## CoNiP2 [Pmma]
PET-OMat-S (machine-learned potential) results
shear modulus (Hill average): 71.53 GPa
Young's modulus (Hill average): 189.0 GPa
highest zone-centre vibration of the computed cell: 383.5 cm⁻¹
Poisson's ratio (Hill average): 0.321
longitudinal speed of sound in a polycrystal: 6.667 km/s
transverse speed of sound in a polycrystal: 3.422 km/s

## LaY2H6F3 [R-3m]
DFT-PBEsol results
shear modulus (Hill average): 29.48 GPa
Young's modulus (Hill average): 77.28 GPa
highest zone-centre vibration of the computed cell: 1330 cm⁻¹
energy of mixing from LaH2F and YH2F in the P6/mmm structure: 6.678 meV/atom

## SnGeSTe [R3m]
DFT-PBEsol results
shear modulus (Hill average): 29.66 GPa
Young's modulus (Hill average): 73.14 GPa
elastic constant C11: 98.28 GPa
elastic constant C12: 26.25 GPa
elastic constant C13: 30.21 GPa

## InGa4As5 [Imm2]
DFT (LDA) results
shear modulus (Hill average): 41.23 GPa
Young's modulus (Hill average): 103.3 GPa
Poisson's ratio (Hill average): 0.253
Vickers hardness (empirical estimate): 6.226 GPa
longitudinal speed of sound in a polycrystal: 4.765 km/s
transverse speed of sound in a polycrystal: 2.739 km/s

## Ba3Sr3Pb2O2 [P-4m2]
DFT-PBE results
remark: doubtful
shear modulus (Hill average): 27.31 GPa
Young's modulus (Hill average): 65.90 GPa
elastic constant C11: 69.17 GPa
elastic constant C12: 21.65 GPa
elastic constant C13: 21.39 GPa
elastic constant C33: 69.43 GPa

## diamond cubic Si [Fd-3m]
DFT-PBEsol results
shear modulus (Hill average): 61.63 GPa
Young's modulus (Hill average): 151.7 GPa
elastic constant C11: 156.5 GPa
elastic constant C12: 62.42 GPa
elastic constant C44: 73.86 GPa
Poisson's ratio (Hill average): 0.230
measured: shear modulus = 66.7 GPa (298 K, Voigt-Reuss-Hill average), Young's modulus = 169 GPa (single crystal, bulk crystal), C11 = 165 GPa (diamond, Brillouin scattering of the LA mode), C12 = 64.98 GPa, C44 = 79.6 GPa (cubic, single crystal, 298 K), Poisson's ratio = 0.23 (polycrystal)

## zinc-blende InSb [F-43m]
MACE-MPA-0+D3(BJ) (machine-learned potential) results
shear modulus (Hill average): 16.92 GPa
Young's modulus (Hill average): 45.09 GPa
elastic constant C11: 56.50 GPa
elastic constant C12: 39.05 GPa
elastic constant C44: 26.30 GPa
Poisson's ratio (Hill average): 0.333
measured: shear modulus = 22.1 GPa (isotropic average of measured elastic constants), Young's modulus = 61.9 GPa (zincblende, isotropic polycrystal average), C11 = 67 GPa (zincblende, single crystal, 298 K, adiabatic), C12 = 36.5 GPa (cubic), C44 = 30.2 GPa (single crystal, 300 K), Poisson's ratio = 0.27 (sphalerite)

## Ta2Nb3VN6 [P3]
MACE-MPA-0 (machine-learned potential) results
shear modulus (Hill average): 82.24 GPa
Young's modulus (Hill average): 223.2 GPa
highest zone-centre vibration of the computed cell: 552.9 cm⁻¹
energy of mixing from Ta5VN6 and Nb5VN6 in the P-6 structure: -0.356 meV/atom
Poisson's ratio (Hill average): 0.357
longitudinal speed of sound in a polycrystal: 6.191 km/s

## Ca2PbO4 [Pbam]
r²SCAN+rVV10 results
shear modulus (Hill average): 60.48 GPa
Young's modulus (Hill average): 155.6 GPa
Poisson's ratio (Hill average): 0.287
longitudinal speed of sound in a polycrystal: 5.755 km/s
transverse speed of sound in a polycrystal: 3.147 km/s
elastic Debye temperature: 437.2 K

## Hf2ZrTi2N5 [I4/mmm]
PET-OMat-S (machine-learned potential) results
shear modulus (Hill average): 140.6 GPa
Young's modulus (Hill average): 354.4 GPa
elastic constant C11: 438.2 GPa
elastic constant C12: 199.2 GPa
elastic constant C13: 116.3 GPa
elastic constant C33: 484.5 GPa

## LiAg3Br4 [C2/m]
DFT-PBE results
shear modulus (Hill average): 8.85 GPa
Young's modulus (Hill average): 24.43 GPa

## Ga2AlBAs4 [Pm]
PET-MAD-S 1.6 (machine-learned potential) results
shear modulus (Hill average): 53.50 GPa
Young's modulus (Hill average): 130.2 GPa
highest zone-centre vibration of the computed cell: 578.8 cm⁻¹
energy of mixing from GaAlAs2 and GaBAs2 in the Pmn21 structure: 48.60 meV/atom

## Mn8Ru4SiGe3 [P-43m]
SevenNet-l3i5 (machine-learned potential) results
shear modulus (Hill average): 37.60 GPa
Young's modulus (Hill average): 106.6 GPa
highest zone-centre vibration of the computed cell: 324.2 cm⁻¹
energy of mixing from Mn2RuSi and Mn2RuGe in the F-43m structure: 4.494 meV/atom
Poisson's ratio (Hill average): 0.417
longitudinal speed of sound in a polycrystal: 5.458 km/s

## MgZrRuGa [F-43m]
PET-OMAD-S (machine-learned potential) results
shear modulus (Hill average): 35.17 GPa
Young's modulus (Hill average): 96.45 GPa
elastic constant C11: 146.0 GPa
elastic constant C12: 114.2 GPa
elastic constant C44: 59.40 GPa
Poisson's ratio (Hill average): 0.371

## Ba2MnO3 [C2/c]
DFT-PBE results
remark: not the ground state
shear modulus (Hill average): 30.58 GPa
Young's modulus (Hill average): 79.99 GPa
largest spin moment on one atom: 3.676 μB
Poisson's ratio (Hill average): 0.308
longitudinal speed of sound in a polycrystal: 4.376 km/s
transverse speed of sound in a polycrystal: 2.307 km/s

## Mo4SSeTe6 [Pm]
DFT (LDA) results
shear modulus (Hill average): 33.43 GPa
Young's modulus (Hill average): 80.58 GPa
Poisson's ratio (Hill average): 0.205

## L12-ordered AgAu3
MACE-MPA-0 (machine-learned potential) results
shear modulus (Hill average): 23.45 GPa
Young's modulus (Hill average): 65.96 GPa
energy of mixing from Ag and Au in the Fm-3m structure: -41.19 meV/atom

## Rb2Sn4Cl5Br5 [Cm]
PET-OMat-S (machine-learned potential) results
shear modulus (Hill average): 3.70 GPa
Young's modulus (Hill average): 9.32 GPa
highest zone-centre vibration of the computed cell: 233.4 cm⁻¹
Poisson's ratio (Hill average): 0.261
longitudinal speed of sound in a polycrystal: 1.749 km/s
transverse speed of sound in a polycrystal: 0.994 km/s

## Ta2NbC3 [I4/mmm]
PET-OMAD-S (machine-learned potential) results
shear modulus (Hill average): 152.2 GPa
Young's modulus (Hill average): 390.4 GPa
elastic constant C11: 488.1 GPa
elastic constant C12: 271.3 GPa
elastic constant C13: 139.7 GPa
elastic constant C33: 609.4 GPa

## Pd3Au2Ag [Amm2]
PET-OMat-S (machine-learned potential) results
shear modulus (Hill average): 38.76 GPa
Young's modulus (Hill average): 106.6 GPa
highest zone-centre vibration of the computed cell: 182.2 cm⁻¹

## HfGe3Si4O16 [P1]
MACE-MPA-0 (machine-learned potential) results
shear modulus (Hill average): 19.86 GPa
Young's modulus (Hill average): 47.84 GPa
highest zone-centre vibration of the computed cell: 1118 cm⁻¹
Poisson's ratio (Hill average): 0.204
longitudinal speed of sound in a polycrystal: 4.185 km/s
transverse speed of sound in a polycrystal: 2.551 km/s

## HgZnSSe [R3m]
Stillinger-Weber (force field) results
shear modulus (Hill average): 28.27 GPa
Young's modulus (Hill average): 74.82 GPa
elastic constant C11: 110.9 GPa
elastic constant C12: 51.19 GPa
elastic constant C13: 48.56 GPa
elastic constant C33: 117.2 GPa

## Bi4TeSe [P-3m1]
PET-OMat-S (machine-learned potential) results
shear modulus (Hill average): 11.53 GPa
Young's modulus (Hill average): 31.52 GPa
elastic constant C11: 58.76 GPa
elastic constant C12: 29.67 GPa
elastic constant C13: 31.30 GPa
elastic constant C33: 54.99 GPa

## Zr2MoWTe16 [I422]
SevenNet-l3i5 (machine-learned potential) results
shear modulus (Hill average): 9.27 GPa
Young's modulus (Hill average): 24.15 GPa
highest zone-centre vibration of the computed cell: 158.6 cm⁻¹
energy of mixing from ZrWTe8 and ZrMoTe8 in the P422 structure: -0.977 meV/atom

## SiGe3N4O2 [P1]
DFT-PBEsol results
shear modulus (Hill average): 67.02 GPa
Young's modulus (Hill average): 160.3 GPa
highest zone-centre vibration of the computed cell: 974.0 cm⁻¹
energy of mixing from Si2N2O and Ge2N2O in the Cmc21 structure: 1.596 meV/atom
Poisson's ratio (Hill average): 0.196
longitudinal speed of sound in a polycrystal: 6.531 km/s

## TiZr2SiO8 [C2/m]
MACE-MPA-0 (machine-learned potential) results
shear modulus (Hill average): 104.6 GPa
Young's modulus (Hill average): 269.5 GPa
highest zone-centre vibration of the computed cell: 780.8 cm⁻¹
Poisson's ratio (Hill average): 0.288
longitudinal speed of sound in a polycrystal: 8.593 km/s
transverse speed of sound in a polycrystal: 4.687 km/s

## zinc-blende GaP
DFT-PBE results
shear modulus (Hill average): 52.03 GPa
Young's modulus (Hill average): 127.6 GPa
elastic constant C11: 127.8 GPa
elastic constant C12: 52.56 GPa
elastic constant C44: 64.68 GPa
Poisson's ratio (Hill average): 0.226
measured: shear modulus = 58 GPa (zincblende, isotropic polycrystal average), Young's modulus = 139 GPa (polycrystal, 298 K), C11 = 141.2 GPa (zincblende, single crystal, 300 K, n-type, 1-8e16 cm-3), C12 = 62.03 GPa, C44 = 70.5 GPa (cubic, single crystal), Poisson's ratio = 0.31 (single crystal)

## MnFeTi4O8 [F-43m]
MACE-MPA-0 (machine-learned potential) results
shear modulus (Hill average): 19.82 GPa
Young's modulus (Hill average): 56.97 GPa
highest zone-centre vibration of the computed cell: 564.9 cm⁻¹
energy of mixing from MnTi2O4 and FeTi2O4 in the Fd-3m structure: 8.898 meV/atom

## ZnHgTe2 [P-4m2]
MACE-MPA-0 (machine-learned potential) results
shear modulus (Hill average): 16.08 GPa
Young's modulus (Hill average): 42.28 GPa
energy of mixing from HgTe and ZnTe in the F-43m structure: 14.57 meV/atom
Poisson's ratio (Hill average): 0.315
longitudinal speed of sound in a polycrystal: 3.026 km/s
transverse speed of sound in a polycrystal: 1.573 km/s

## AgCuIn4 [I422]
PET-MAD-S 1.6 (machine-learned potential) results
shear modulus (Hill average): 14.00 GPa
Young's modulus (Hill average): 38.99 GPa
elastic constant C11: 84.65 GPa
elastic constant C12: 45.84 GPa
elastic constant C13: 48.14 GPa
elastic constant C33: 90.08 GPa

## In3Al2PAs4 [Cm]
PET-OMat-S (machine-learned potential) results
shear modulus (Hill average): 31.36 GPa
Young's modulus (Hill average): 79.48 GPa
Poisson's ratio (Hill average): 0.267
Vickers hardness (empirical estimate): 4.735 GPa
longitudinal speed of sound in a polycrystal: 4.634 km/s
transverse speed of sound in a polycrystal: 2.611 km/s

## Pb2MoWO8 [I-4]
PET-MAD-S 1.6 (machine-learned potential) results
shear modulus (Hill average): 23.03 GPa
Young's modulus (Hill average): 62.47 GPa
highest zone-centre vibration of the computed cell: 906.3 cm⁻¹
energy of mixing from PbWO4 and PbMoO4 in the I41/a structure: 0.298 meV/atom
Poisson's ratio (Hill average): 0.356
longitudinal speed of sound in a polycrystal: 3.679 km/s